First-principles data

tetragonal potassium azide by hybrid DFT (HSE06) → cell volume per atom 17.0 Å³/atom; vs experimental value: volume 16.62 Å³/atom (diffraction)
EuPd3 [Pm-3m] by PET-OMat-S (machine-learned potential) → cell volume per atom 18.4 Å³/atom
PtVMoSe6 [Cm] by r²SCAN+rVV10 → cell volume per atom 20.4 Å³/atom
9R perovskite barium metasilicate by hybrid DFT (HSE06) → cell volume per atom 11.8 Å³/atom
InAl4BP6 [Cm] by DFT (PBEsol) → cell volume per atom 19.6 Å³/atom
Sb3AsS6 [Pmc21] by SevenNet-l3i5+D3(BJ) (machine-learned potential) → cell volume per atom 22.8 Å³/atom
SrFe2NAs [Cmcm] by PET-OMat-S (machine-learned potential) → cell volume per atom 14.7 Å³/atom
gallium orthotantalate (GaTaO4) [I41md] by DFT (r2SCAN) → cell volume per atom 10.8 Å³/atom
LaBiO4 [C2/c] by DFT (PBEsol) → cell volume per atom 14.7 Å³/atom
WNiAl [Cmmm] by r²SCAN+rVV10 → cell volume per atom 13.4 Å³/atom
cesium hydrogen fluoride (CsHF2) [C2/m] by DFT (r2SCAN) → cell volume per atom 23.3 Å³/atom
Ba2Sr6Ca [C2/m] by MACE-MPA-0 (machine-learned potential) → cell volume per atom 55.1 Å³/atom
WTi2Al3 [Amm2] by DFT (PBEsol) → cell volume per atom 15.4 Å³/atom
Pd4AgAu3Zn2 [Amm2] by PET-OMAD-S (machine-learned potential) → cell volume per atom 15.1 Å³/atom
Bi2Te2Se [P21/m] by DFT (r2SCAN) → cell volume per atom 34.1 Å³/atom
RuPt8 [I4/mmm] by PET-OMAD-S (machine-learned potential) → cell volume per atom 14.8 Å³/atom
yttrium zirconate (Y2Zr2O7) [C2/m] by DFT (PBEsol) → cell volume per atom 16.1 Å³/atom
CuNi2Au3Ag3In6 [R3] by DFT (PBEsol) → cell volume per atom 18.8 Å³/atom
discandium trisulfide (Sc2S3) [Fddd] by DFT (r2SCAN) → cell volume per atom 21.4 Å³/atom
Pt10In5Ga [P2/m] by DFT (PBEsol) → cell volume per atom 16.3 Å³/atom
Sr3CoC3P3 [P63/m] by hybrid DFT (HSE06) → cell volume per atom 22.8 Å³/atom
WSeO6 [P312] by MACE-MPA-0 (machine-learned potential) → cell volume per atom 10.9 Å³/atom
Cu5Co2PtNi6 [Cm] by DFT (PBEsol) → cell volume per atom 11.1 Å³/atom
MgCd4Se5 [I-4] by hybrid DFT (HSE06) → cell volume per atom 28.4 Å³/atom
Ba6O5F [C2/m] by SevenNet-0 (machine-learned potential) → cell volume per atom 22.6 Å³/atom
vanadium(IV) carbide (VC) [P-6m2] by DFT (r2SCAN) → cell volume per atom 9.3 Å³/atom; vs experimental value: VC (Fm-3m): volume 9.14 Å³/atom (diffraction)
HfTi3N4Se2 [Cm] by DFT (PBEsol) → cell volume per atom 13.1 Å³/atom
SrAuN [P4/nmm] by DFT (PBEsol) → cell volume per atom 18.3 Å³/atom
In8Al2AsPSb8 [C222] by hybrid DFT (HSE06) → cell volume per atom 32.1 Å³/atom
TaMnNi3Rh3 [Amm2] by MACE-MPA-0 (machine-learned potential) → cell volume per atom 13.4 Å³/atom
Zr4GaSi [I422] by r²SCAN+SOC → cell volume per atom 19.9 Å³/atom
Ti3Rh6FeCo2 [C2/m] by GAM (remark: not the ground state; doubtful: it relaxed to a cell whose proportions differ from the given one's by over 8%) → cell volume per atom 14.0 Å³/atom